Calculated properties

monoclinic B$_{3}$O$_{15}$P$_{3}$PbSr$_{2}$ (C2), +3% [100] uniaxial strain, lateral dimensions fixed by DFT (r2SCAN) -> theoretical smallest direct gap 5.629 eV
hexagonal Fe$_{2}$GaLa (P6$_{3}$/mmc) by PBEsol+DMFT -> largest persistent d-electron local moment in the paramagnet 1.567 μ_B, maximum instantaneous local moment of a d shell 2.243 μ_B, quasiparticle mass renormalisation 3.642
C16H6Cl2N4 (P21/c), at 1.5 GPa by HSE06+D3(BJ) -> theoretical energy band gap 2.12 eV
URhAl (P-62m) by LDA+SOC -> net magnetization 0.39 μB per atom [measured: saturation moment per atom 0.35 μB (single crystal, 2 K, SQUID magnetometry)]
AgCu2I4 (P-42m), +2% biaxial strain in the (110) plane by HSEsol -> DOS within ~0.2 eV of E$_{F}$ 0.589 states/eV per atom
HgInTeI (P3m1), -1.6% biaxial strain in the (0001) plane by optB88-vdW -> average volume per atom 36.7 Å³/atom
Y3As2Bi (P-3m1), P3m1 order with 33% unlike pairs by LAK (remark: doubtful: it includes the strain energy of another functional's geometry) -> ΔE relative to the P-3m1 ordered structure (33% unlike pairs) -0.525 meV atom⁻¹
Hf2ZrGeO8 (C2/m) by MS2 (remark: doubtful: it includes the strain energy of another functional's geometry) -> enthalpy of formation -3.15 eV/atom
monoclinic ordered ZnS$_{0.25}$Se$_{0.75}$ (Pc) by hybrid DFT (HSE06) -> theoretical energy band gap 2.54 eV
HfRu2NiGe2 (P-4m2) by MS1 -> DOS within ~0.2 eV of E$_{F}$ 0.378 states/eV per atom
monoclinic ordered PbS$_{0.625}$Se$_{0.125}$Te$_{0.25}$ (P2/m), under uniaxial strain of +1.5% in the [001] direction by DFT (r2SCAN) -> average volume per atom 29.1 Å³/atom
Sr5BiPO2 (Cm) by DFT (r2SCAN) -> average volume per atom 27.9 Å³/atom
VFe (Imma) by DFT (r2SCAN) (remark: doubtful) -> DOS within ~0.2 eV of E$_{F}$ 0.720 states/eV per atom, mean Fermi velocity ⟨v$_{F}$⟩ 3.081 10⁵ m/s, spin polarization P close to the Fermi level 35.38 %, Hill-averaged shear modulus G$_{H}$ 90.02 GPa, polycrystalline Young's modulus (Hill) 226.2 GPa, largest local magnetic moment (spin contribution) 2.375 μ_B [measured: VFe (CsCl type, ordered, Pm-3m): ordered moment 1.14 μB (for Fe, approximate, derived from sublattice moments of 80% ordered sample); VFe (Pm-3m): shear modulus 65.6 GPa (ultrasonic pulse-echo)]
triclinic CNiO$_{5}$ (P1), spin-parallel state by PBE0 -> net magnetization 0.29 μB per atom
hexagonal copper hydride (P6$_{3}$mc) by DFT (LDA) -> average electron effective mass 0.44 m_0
hexagonal Ge$_{6}$HfNi$_{6}$ (P6/mmm), ε$_{biax}$ = -0.75% in the (0001) plane by DFT (PBEsol) -> DOS within ~0.4 eV of E$_{F}$ 0.584 states/eV per atom, strain energy 1.663 meV atom⁻¹, mean biaxial stress (tension positive) -2.516 GPa